Calculated properties

monoclinic iridium platinum silicide (IrPt7Si8) (space group Pm), -1.5% equibiaxial strain in (100) | r2SCAN | lattice constant a: 5.645 Å | lattice constant b: 7.089 Å | lattice constant c: 5.882 Å | density: 12.58 g/cm³ | mean distance to the nearest neighbour: 2.409 Å | shortest distance from Pt to its first shell of neighbours: 2.408 Å
trigonal Ge2InSbTe5 (space group P3m1) | r2SCAN+rVV10 | lattice constant a: 4.208 Å | lattice constant c: 17.42 Å | density: 6.338 g/cm³ | mean distance to the nearest neighbour: 2.900 Å | shortest distance from In to its first shell of neighbours: 2.894 Å | longest distance from In to its first shell of neighbours: 3.099 Å; vs experiment: Ge2InSbTe5 (trigonal, P-3m1): density 6.4356 g/cm³ (X-ray density from lattice parameters)
GeGaSbTe4, 2D slab | PBE+rVV10L (remark: doubtful) | ionization energy: 5.06 eV
monoclinic cesium yttrium cobalt fluoride (CsYCoF6) (space group P2_1/m) | PBE+U | magnetic moment: 0.33 μB per atom
tetragonal CuAl intermetallic (space group P4/mmm) | PBE (remark: without LO-TO splitting) | highest zone-center phonon: 249 cm⁻¹
orthorhombic ordered Hf0.25Ti0.75Si (space group Pmn2_1), Pmn21 ordering, 20% unlike pairs | LAK (remark: doubtful: it includes the strain energy of another functional's geometry) | formation energy: -0.72 eV per atom
monoclinic tantalum niobium oxide (TaNbO5) (space group Pm) | PBEsol | volume: 13.8 Å³ per atom
tetragonal magnesium tantalum niobium oxide (MgTaNbO6) (space group P-42_1m), -1.2% equibiaxial strain in (001) | PET-OMat-S (machine-learned potential) | volume: 11.6 Å³ per atom
trigonal Zr2Si4C3Ge3 (space group P3m1) | PET-OMAD-S (machine-learned potential) | shear modulus (Hill average): 27.37 GPa | Young's modulus (Hill average): 75.62 GPa | elastic constant C11: 143.6 GPa | elastic constant C12: 70.80 GPa | elastic constant C13: 97.40 GPa | elastic constant C33: 143.4 GPa
tetragonal lead strontium titanium oxide (PbSrTi2O6) (space group P4mm) | PBEsol | lowest optical phonon at the zone centre (negative if imaginary): -67.83 cm⁻¹
AgCl (space group P63mc) | PBEsol (remark: without LO-TO splitting) | highest zone-center phonon: 211 cm⁻¹; vs experiment: AgCl (Fm-3m): highest zone-centre phonon 119 cm⁻¹ (25 K, far-infrared reflection)
cubic NbMoCo4 intermetallic (space group F-43m) | MS2 | density of states within about 0.2 eV of the Fermi level: 1.583 states/eV per atom
monoclinic hafnium tin chloride (HfSnCl8) (space group P2), uniaxially strained by -4.5% along [100] | PET-MAD-S 1.6+D3(BJ) (machine-learned potential) | energy relative to the unstrained cell: 6.734 meV/atom | uniaxial stress, positive in tension: -1.709 GPa
trigonal NbMoCr2Al2C2 (space group P3m1) | LDA | lattice constant a: 2.928 Å | lattice constant c: 12.99 Å | density: 6.384 g/cm³ | mean distance to the nearest neighbour: 2.162 Å
tetragonal TaAl intermetallic (space group P4/mmm), uniaxially strained by +1% along [001] | PET-OMat-S (machine-learned potential) (remark: without LO-TO splitting) | highest zone-center phonon: 287 cm⁻¹
tetragonal barium calcium hafnium oxide (BaCaHf2O6) (space group P4/mmm) | PBE | formation energy: -3.26 eV per atom
SrAl2HfO6 (space group I-42m) | MACE-MPA-0+D3(BJ) (machine-learned potential) (remark: without LO-TO splitting) | highest zone-center phonon: 766 cm⁻¹
trigonal gallium aluminum nitride (Ga2AlN3) (space group P3m1), +1% equibiaxial strain in (0001) | PBEsol | lattice constant a: 3.183 Å | lattice constant c: 7.687 Å | density: 5.131 g/cm³ | mean distance to the nearest neighbour: 1.926 Å | shortest distance from N to its first shell of neighbours: 1.891 Å | longest distance from N to its first shell of neighbours: 1.961 Å
monoclinic ScBN2 (space group C2/m), -1.2% equibiaxial strain in (001) | PBE | lattice constant a: 11.07 Å | lattice constant b: 2.670 Å | lattice constant c: 5.578 Å | density: 3.741 g/cm³ | mean distance to the nearest neighbour: 1.642 Å | shortest distance from N to its first shell of neighbours: 1.418 Å
tetragonal indium gallium aluminum phosphide (InGa3Al2P6) (space group P-4m2), -3% biaxial strain in (110), no Poisson relaxation | PET-OMat-S (machine-learned potential) | energy relative to the unstrained cell: 22.02 meV/atom | mean in-plane stress, positive in tension: -5.762 GPa
Na5MnO5 (space group C2/c), spins alternating (001) planes | PBE | calculated band gap: 1.16 eV
tetragonal ordered Cd0.5Zn0.5Te (space group P-4m2) | bond-order (force field) (remark: without LO-TO splitting) | highest zone-center phonon: 236 cm⁻¹
indium sulfide (InS), 2D slab | PBE0@PBE | calculated band gap: 3.46 eV
monoclinic lithium magnesium chromium oxide (LiMgCr3O7) (space group P2_1/m) | PBE+U | volume: 10.9 Å³ per atom
tetragonal B2NAs (space group P-4m2) | MACE-MPA-0 (machine-learned potential) (remark: doubtful: it relaxed to a cell whose proportions differ from the given one's by over 8%) | lowest optical phonon at the zone centre (negative if imaginary): 313.4 cm⁻¹
tetragonal CuIn4 intermetallic (space group I4/mmm) | PBEsol | density of states within about 0.2 eV of the Fermi level: 0.395 states/eV per atom
Cd2AsI (space group P-6m2), at 2 GPa | revPBE | density of states within about 0.2 eV of the Fermi level: 0.221 states/eV per atom | mean Fermi velocity: 4.996 10⁵ m/s
orthorhombic strontium titanium ruthenium oxide (Sr3TiRu2O9) (space group Cmmm) | PBE | longest distance from Ru to its first shell of neighbours: 1.989 Å
monoclinic gallium aluminum phosphide (Ga5AlP6) (space group Cm), +2% equibiaxial strain in (001) | PBE0@PBE | calculated band gap: 2.74 eV
trigonal Ge2SbGaTe5 (space group P3m1), under 2 GPa | rev-vdW-DF2 | volume: 27.1 Å³ per atom
KScO2 (space group R-3m), -3% uniaxial strain along [1-100] | LDA (remark: without LO-TO splitting) | highest zone-center phonon: 551 cm⁻¹
rhombohedral bismuth cobalt aluminum oxide (Bi2CoAlO6) (space group R3) | MACE-MPA-0 (machine-learned potential) | elastic constant C44: 40.26 GPa | Poisson's ratio (Hill average): 0.297 | longitudinal speed of sound in a polycrystal: 4.285 km/s | transverse speed of sound in a polycrystal: 2.303 km/s | elastic Debye temperature: 332.4 K